At the BLYP level, HfGeTiSiO8 (I-4m2) (at 20 GPa) shows a mean atomic volume of 11 Å3/atom. According to PET-MAD-S 1.6 (machine-learned potential), Sn2Pb2RbCsO7 (P3) (+2% uniaxial strain along [1-100]) has a mean atomic volume of 22 Å3/atom. According to DFT-LDA, ordered Mo0.25W0.75S2 (Imm2) (-3% biaxial strain in the (010) plane) has a mean atomic volume of 16 Å3/atom. At the GGA-PBE level, sphalerite-type CdSe shows a mean atomic volume of 30 Å3/atom. In the lab, CdSe (P63mc) shows a volume of 28.05 Å³/atom (diffraction). According to GGA-PBE, Hf2NbTi3C6 (C2/m) (-1.2% biaxial strain in the (001) plane) has a mean atomic volume of 11 Å3/atom. According to WC, La2YLuO6 (P3m1) has a mean atomic volume of 15 Å3/atom. According to GGA-PBEsol, MnNi (P-6m2) (remark: not the ground state; doubtful) has a mean atomic volume of 10 Å3/atom. In the lab, MnNi (P4/mmm) shows a volume of 11.89 Å³/atom (diffraction). According to GGA-PBEsol, Ga2ZnSe4 (C2) has a mean atomic volume of 24 Å3/atom. According to PBE+D3, In2AgLiSe4 (I-4) has a mean atomic volume of 27 Å3/atom. At the GGA-PBEsol level, Al2GaInSb4 (Pmm2) (at 3 GPa) shows a mean atomic volume of 29 Å3/atom. At the GGA-PBE level, TaVS5 (I4mm) (at 4.5 GPa) shows a mean atomic volume of 28 Å3/atom. At the GGA-PBE level, Zr3AlC2 MAX phase (P63/mmc) shows a mean atomic volume of 16 Å3/atom. At the GGA-PBE level, ordered Hf0.75Zr0.25O2 (Amm2) (-0.5% uniaxial strain along [001]) shows a mean atomic volume of 11 Å3/atom. According to PET-OMat-S (machine-learned potential), stannite ZnCu2GeSe4 has a mean atomic volume of 23 Å3/atom. Experiment gives it a volume of 21.73 Å³/atom (diffraction). At the RPBE level, beta-Sc shows a mean atomic volume of 26 Å3/atom. In experiments on Sc (P63/mmc), the volume is 25.00 Å³/atom (diffraction). According to GGA-PBEsol, B2 RuSi has a mean atomic volume of 12 Å3/atom.